cubic BAs in F-43m by GW (G₀W₀@PBE) → computed band gap 1.6 eV [lab value: band gap 1.82 eV (zincblende)]
BiSb5Se3Te6 in Cm, sheet, 2 layers by PBEsol+D3 → computed band gap 0.4 eV
ordered In$_{0.5}$Al$_{0.5}$As$_{0.5}$Sb$_{0.5}$(11-20) in P3m1, thickness t = 8.7 Å by PBEsol → computed band gap 1.2 eV
ordered NbW$_{0.5}$Mo$_{0.5}$(010) in Cmmm, thickness t = 9.1 Å by WC → computed band gap 0.0 eV
WGeSi in I4mm, (100) surface, 6.5 Å film by r2SCAN+SOC → computed band gap 0.0 eV
PbSnSTe(11-20) in R3m, thickness t = 4.4 Å by PBE → computed band gap 1.3 eV
Zn3CdSe4 in P-43m by HSE06 → computed band gap 2.0 eV [lab value: Zn3CdSe4 (alloy, F-43m): band gap 2.46 eV (film, 15 K, photoluminescence)]
CdZn$_{5}$S$_{3}$Se$_{3}$ in Cm by HSEsol → computed band gap 2.2 eV